Crystal & Symmetry & System & Theory & Cell volume per atom [Å³/atom] & experimental value \\
\hline
titanium tin sulfide (TiSn$_2$S$_6$) & #164 & (0001) biaxial strain, ε = +0.8% & CHGNet 0.3.0+D3(BJ) (machine-learned potential) & 21 & - \\
Al$_4$AsPN$_2$ & #111 & - & PET-OMAD-S (machine-learned potential) & 15 & - \\
BaCo$_2$SbAsO$_8$ & #146 & - & DFT (PBE) & 15 & - \\
Cd$_2$SSe & #156 & - & DFT (r2SCAN) & 27 & - \\
double perovskite Ba$_2$CaWO$_6$ & #225 & (001) biaxial strain, ε = +1.6% & PET-MAD-S 1.6 (machine-learned potential) & 15 & unstrained Ba2CaWO6 (I4/m): volume = 14.81 Å³/atom (diffraction) \\
intermetallic LiAuCuAl & #216 & - & DFT (PBEsol) & 14 & - \\
sodium indium sulfide (NaInS$_2$) & #166 & (0001) biaxial strain, ε = +1.2% & DFT (PBE) & 22 & unstrained NaInS2 (R-3m): volume = 20.76 Å³/atom (diffraction) \\
rhodium boride (Rh$_5$B$_4$) & #194 & uniaxially strained by -0.5% along [11-20] & DFT (r2SCAN) & 11 & unstrained Rh5B4 (P63/mmc): volume = 10.72 Å³/atom (diffraction) \\
In$_2$TeSe & #160 & - & PBE+D3(BJ) & 32 & - \\
GeSc$_2$Se$_2$Te$_2$ & #119 & - & DFT (PBEsol) & 26 & - \\
GeSi$_2$N$_4$ & #11 & - & DFT (PBE) & 11 & - \\
NaAgO & F-43m & - & PET-MAD-S 1.6 (machine-learned potential) & 15 & NaAgO (I-4m2): volume = 17.37 Å³/atom (diffraction) \\
Br$_2$InP$_2$V & P$\bar{6}$m2, #187 & - & PBE+D3(BJ) & 23 & - \\
barium lead titanium oxide (BaPb$_2$Ti$_3$O$_9$) & #65 & - & MACE-MPA-0 (machine-learned potential) & 13 & - \\
I-AuBr & I41/amd & - & PBE+D3(BJ) & 28 & volume = 27.85 Å³/atom (diffraction) \\
bcc V & - & (110) biaxial strain, ε = +1% & DFT (PBEsol) & 13 & unstrained V (Im-3m): volume = 13.85 Å³/atom (300 K, diffraction) \\
4H-Au & - & uniaxially strained by +0.75% along [0001] & EAM (force field) & 17 & unstrained Au (Fm-3m): volume = 16.96 Å³/atom (diffraction) \\
Hf4In2BO & P-3m1 & - & DFT (r2SCAN) & 18 & - \\
Sn$_4$C$_3$Ge & #160 & - & rev-vdW-DF2 & 19 & - \\
scandium cadmium indium oxide (ScCdInO$_4$) & #74 & - & DFT (PBE) & 14 & - \\
SnZrSi$_2$O$_8$ & #119 & - & DFT (PBE) & 11 & - \\
V9Ga2Sn & Pmmm & - & DFT (PBE) & 14 & - \\
magnesium zinc sulfide (Mg$_3$ZnS$_4$) & #166 & - & DFT (PBEsol) & 17 & - \\
europium silicide (EuSi$_2$) & #141 & - & DFT (PBE) & 21 & EuSi2 (P6/mmm): volume = 21.24 Å³/atom (diffraction) \\